{"formula": "CdGaSn₂ intermetallic", "sg": "#123", "case": "on the lattice of InGaSn2", "xc": "HSE06", "calculated band gap [eV]": 0.00}
{"formula": "MgTaRuIr", "sg": "F-43m", "xc": "HSE06", "remark": "doubtful", "calculated band gap [eV]": 0.36}
{"formula": "Cd₂Zn₃O₅ (cadmium zinc oxide)", "sg": "#166", "lab value": "Cd0.4Zn0.6O (alloy, wurtzite, P63mc): optical gap = 2.95 eV (direct, electrodeposited polycrystalline film, optical transmission)", "xc": "HSE06", "calculated band gap [eV]": 1.63}
{"formula": "Cd₄SSe₂Te", "sg": "#115", "xc": "r2SCAN", "calculated band gap [eV]": 0.94}
{"formula": "Hf₂TiS₆ (hafnium titanium sulfide)", "sg": "#12", "xc": "HISS", "calculated band gap [eV]": 1.69}
{"formula": "CaZrCo2", "sg": "P4/mmm", "case": "on the lattice of CaZrIr2", "xc": "HSE06", "calculated band gap [eV]": 0.00}
{"formula": "BaAu2P4", "sg": "Fddd", "case": "+1% biaxial strain in the (010) plane", "xc": "PBEsol", "calculated band gap [eV]": 0.25}
{"formula": "MgHfN₂ (magnesium hafnium nitride)", "sg": "#141", "xc": "HSE06", "calculated band gap [eV]": 1.79}
{"formula": "AlGaN2", "sg": "P4/nmm", "case": "2 + 2 superlattice", "xc": "HSE06", "calculated band gap [eV]": 3.39}
{"formula": "Hf2ZrIr6Pt3", "sg": "C2/m", "case": "+1.5% biaxial strain in the (001) plane", "xc": "HSE06", "calculated band gap [eV]": 0.00}
{"formula": "Mn4Fe2Si3Ge3", "sg": "Imm2", "xc": "N12", "calculated band gap [eV]": 0.00}
{"formula": "LiSr₂NSe", "sg": "#123", "xc": "vdW-DF3-opt1", "calculated band gap [eV]": 0.15}
{"formula": "cubic perovskite potassium tantalate", "case": "+1.2% uniaxial strain along [001]", "lab value": "unstrained KTaO3 (perovskite, Pm-3m): band gap = 3.5 eV (approximate)", "xc": "PBEsol0", "calculated band gap [eV]": 4.19}
{"formula": "RuAl", "sg": "P2/m", "case": "on the lattice of AgAl", "lab value": "unstrained RuAl (Pm-3m): band gap = 0 eV (metallic, no gap)", "xc": "HSE06", "calculated band gap [eV]": 0.00}
{"formula": "Zn2Mg2SeTe3", "sg": "R3m", "case": "-1% uniaxial strain along [11-20]", "xc": "HSE06", "calculated band gap [eV]": 2.38}
{"formula": "MnPdNi₁₀ intermetallic", "sg": "#12", "xc": "r²SCAN+rVV10", "calculated band gap [eV]": 0.00}
{"formula": "manganese niobate (MnNb₂O₆)", "sg": "#12", "xc": "TASK", "calculated band gap [eV]": 2.17}
{"formula": "GaAl₂P₂As", "sg": "#156", "case": "at 1.5 GPa", "xc": "r2SCAN", "calculated band gap [eV]": 1.69}
{"formula": "anti-CdI2-type dititanium oxide", "case": "+3% shear strain between [11-20] and [1-100]", "xc": "HSE12s", "calculated band gap [eV]": 0.00}
{"formula": "scheelite calcium tungstate", "xc": "HSE06", "calculated band gap [eV]": 5.83}
{"formula": "ZrAlB4", "sg": "Pmma", "case": "2 + 2 superlattice", "xc": "PBEsol", "calculated band gap [eV]": 0.00}
{"formula": "L12 MnNi3", "sg": "Pm-3m", "case": "+1% uniaxial strain along [110]", "lab value": "unstrained MnNi3 (ordered fcc, Pm-3m): band gap = 0 eV (metallic, no gap)", "xc": "PBEsol", "calculated band gap [eV]": 0.00}
{"formula": "Ca₃Nb₂O₈ (calcium niobium oxide)", "sg": "#12", "xc": "HSE06", "calculated band gap [eV]": 5.79}
{"formula": "NaNbO₂ (sodium niobium oxide)", "sg": "#160", "xc": "HSE06", "calculated band gap [eV]": 2.28}